* BaCuTiH6 in F-43m: DFT (PBEsol) a-axis lattice constant 7.552 Å, mass per unit volume 3.929 g/cm³, average nearest-neighbor distance 1.940 Å, shortest center-to-vertex distance in the H coordination polyhedron 1.836 Å, maximum first-shell H–neighbour separation r_max 1.940 Å
* NiAg2Cu4 in R3m, at 15 GPa: DFT (r2SCAN) a-axis lattice constant 2.595 Å, c lattice constant 43.40 Å, mass per unit volume 10.40 g/cm³, average nearest-neighbor distance 2.476 Å, shortest center-to-vertex distance in the Ni coordination polyhedron 2.411 Å, maximum first-shell Ni–neighbour separation r_max 2.627 Å
* LaZn₂ in Imma, orthorhombic, biaxially strained by +0.75% in the (010) plane: DFT (PBEsol) a-axis lattice constant 4.639 Å, lattice constant b 7.473 Å, c lattice constant 7.338 Å, mass per unit volume 7.041 g/cm³, average nearest-neighbor distance 2.762 Å, shortest center-to-vertex distance in the Zn coordination polyhedron 2.588 Å; vs experimental value: LaZn2 (Imma): a = 4.689, b = 7.638, c = 7.593 Å (diffraction, on the paper's own axes)
* Ba₂ZrS₂Te₂ in I4/mmm, tetragonal: hybrid DFT (HSE06) a-axis lattice constant 5.027 Å, c lattice constant 17.48 Å, mass per unit volume 5.153 g/cm³, average nearest-neighbor distance 2.884 Å, shortest center-to-vertex distance in the Te coordination polyhedron 2.923 Å, maximum first-shell Te–neighbour separation r_max 2.923 Å
* Cd₆ZnTe₇ in R3m, rhombohedral: DFT (r2SCAN) a-axis lattice constant 4.593 Å, c lattice constant 78.99 Å, mass per unit volume 5.636 g/cm³, average nearest-neighbor distance 2.799 Å
* Sb₄S₃ in R3̄m, rhombohedral, biaxially strained by -2% in the (0001) plane: r²SCAN+rVV10 a-axis lattice constant 3.945 Å, c lattice constant 41.27 Å, mass per unit volume 5.224 g/cm³, average nearest-neighbor distance 2.751 Å, shortest center-to-vertex distance in the S coordination polyhedron 2.680 Å, maximum first-shell S–neighbour separation r_max 2.883 Å
* RhCo₃Ni₂Ga₆ in I4/mmm, tetragonal, biaxially strained by +3% in the (110) plane: DFT (r2SCAN) a-axis lattice constant 4.091 Å, c lattice constant 17.98 Å, mass per unit volume 9.017 g/cm³, average nearest-neighbor distance 2.527 Å, shortest center-to-vertex distance in the Co coordination polyhedron 2.523 Å, maximum first-shell Co–neighbour separation r_max 2.561 Å
* Ti₂V₂C₃ in R3m, rhombohedral, at a pressure of 6 GPa: DFT (r2SCAN) a-axis lattice constant 2.983 Å, c lattice constant 28.23 Å, mass per unit volume 5.348 g/cm³, average nearest-neighbor distance 2.041 Å, shortest center-to-vertex distance in the C coordination polyhedron 1.967 Å, maximum first-shell C–neighbour separation r_max 2.222 Å
* IrCu₂Al₄ in Cmmm, orthorhombic, at a pressure of 4.5 GPa: DFT (r2SCAN) a-axis lattice constant 6.026 Å, lattice constant b 8.024 Å, c lattice constant 4.033 Å, mass per unit volume 7.277 g/cm³, average nearest-neighbor distance 2.504 Å, shortest center-to-vertex distance in the Cu coordination polyhedron 2.500 Å
* CeAuGe in P63mc: DFT (PBEsol) a-axis lattice constant 4.401 Å, c lattice constant 7.780 Å, mass per unit volume 10.43 g/cm³, average nearest-neighbor distance 2.739 Å, shortest center-to-vertex distance in the Au coordination polyhedron 2.565 Å, maximum first-shell Au–neighbour separation r_max 2.565 Å; vs experimental value: a = 4.457, c = 7.852 Å (15 K, neutron powder diffraction)
* NaScAs₂O₇ in C2, monoclinic, biaxially strained by +1% in the (001) plane: hybrid DFT (HSE06) a-axis lattice constant 7.047 Å, lattice constant b 8.877 Å, c lattice constant 4.804 Å, mass per unit volume 3.730 g/cm³, average nearest-neighbor distance 1.773 Å, shortest center-to-vertex distance in the As coordination polyhedron 1.668 Å; vs experimental value: NaScAs2O7 (C2): a = 6.959, b = 8.712, c = 4.817 Å (single crystal, 293 K, single-crystal X-ray diffraction, on the paper's own axes)
* LiMgFeO₃ in Imm2, orthorhombic, +0.75% strain applied along the [001] axis: DFT (r2SCAN) a-axis lattice constant 2.953 Å, lattice constant b 4.068 Å, c lattice constant 8.988 Å, mass per unit volume 4.154 g/cm³, average nearest-neighbor distance 2.033 Å, shortest center-to-vertex distance in the O coordination polyhedron 2.026 Å
* MnCo₃Al₂ in P4/mmm, tetragonal: DFT (PBEsol) a-axis lattice constant 2.825 Å, c lattice constant 8.432 Å, mass per unit volume 7.052 g/cm³, average nearest-neighbor distance 2.435 Å
* La₂Pt₃Pd₄ in Fmmm, orthorhombic: DFT (r2SCAN) a-axis lattice constant 5.293 Å, lattice constant b 9.330 Å, c lattice constant 13.78 Å, mass per unit volume 12.57 g/cm³, average nearest-neighbor distance 2.759 Å
* CsB₃S₅ in P1, triclinic, -1.5% strain applied along the [100] axis: hybrid DFT (HSE06) a-axis lattice constant 5.406 Å, lattice constant b 6.071 Å, c lattice constant 7.200 Å, mass per unit volume 2.503 g/cm³, average nearest-neighbor distance 2.005 Å, shortest center-to-vertex distance in the Cs coordination polyhedron 3.558 Å
* Ti₂MoGe₆ in C222, orthorhombic: DFT (r2SCAN) a-axis lattice constant 4.891 Å, lattice constant b 8.488 Å, c lattice constant 6.709 Å, mass per unit volume 7.482 g/cm³, average nearest-neighbor distance 2.634 Å, shortest center-to-vertex distance in the Mo coordination polyhedron 2.649 Å
* C20H14N4 in P-1, at 6 GPa: HSE06+D3 a-axis lattice constant 5.292 Å, lattice constant b 7.285 Å, c lattice constant 8.077 Å, mass per unit volume 1.755 g/cm³, average nearest-neighbor distance 1.152 Å, shortest center-to-vertex distance in the C coordination polyhedron 1.071 Å
* Sr₂GeS₃ in C2/c, monoclinic: DFT (r2SCAN) a-axis lattice constant 13.13 Å, lattice constant b 5.975 Å, c lattice constant 8.338 Å, mass per unit volume 3.684 g/cm³, average nearest-neighbor distance 2.746 Å, ∠(a, c) of the conventional cell 108.5 degrees
* Ta5C3P2 in R-3m: DFT (r2SCAN) a-axis lattice constant 3.233 Å, c lattice constant 42.75 Å, mass per unit volume 12.91 g/cm³, average nearest-neighbor distance 2.289 Å, shortest center-to-vertex distance in the P coordination polyhedron 2.538 Å, maximum first-shell P–neighbour separation r_max 2.551 Å
* Y₆PbGe₃Si₄ in P1, triclinic, biaxially strained by -1.5% in the (001) plane: DFT (r2SCAN) a-axis lattice constant 5.721 Å, lattice constant b 7.350 Å, c lattice constant 8.326 Å, mass per unit volume 5.840 g/cm³, average nearest-neighbor distance 2.636 Å, shortest center-to-vertex distance in the Si coordination polyhedron 2.377 Å
* ordered Cd₀.₅Zn₀.₅O in I4₁/amd, tetragonal: DFT (r2SCAN) a-axis lattice constant 4.580 Å, c lattice constant 8.828 Å, mass per unit volume 7.526 g/cm³, average nearest-neighbor distance 2.096 Å, shortest center-to-vertex distance in the O coordination polyhedron 2.030 Å, maximum first-shell O–neighbour separation r_max 2.384 Å
* MgNi4Ga3 in R-3m: DFT (r2SCAN) a-axis lattice constant 4.106 Å, c lattice constant 20.12 Å, mass per unit volume 7.941 g/cm³, average nearest-neighbor distance 2.449 Å, shortest center-to-vertex distance in the Ga coordination polyhedron 2.384 Å, maximum first-shell Ga–neighbour separation r_max 2.953 Å
* Hf₄C₂AsSe in P6̄m2, hexagonal: DFT (r2SCAN) a-axis lattice constant 3.427 Å, c lattice constant 12.39 Å, mass per unit volume 11.75 g/cm³, average nearest-neighbor distance 2.418 Å
* CaAgSb in Pnma, orthorhombic, biaxially strained by +1.5% in the (001) plane: hybrid DFT (HSE06) a-axis lattice constant 7.842 Å, lattice constant b 4.671 Å, c lattice constant 8.390 Å, mass per unit volume 5.829 g/cm³, average nearest-neighbor distance 2.974 Å, shortest center-to-vertex distance in the Sb coordination polyhedron 2.858 Å; vs experimental value: CaAgSb (Pnma): a = 7.71, b = 4.598, c = 8.38 Å (powder XRD, on the paper's own axes)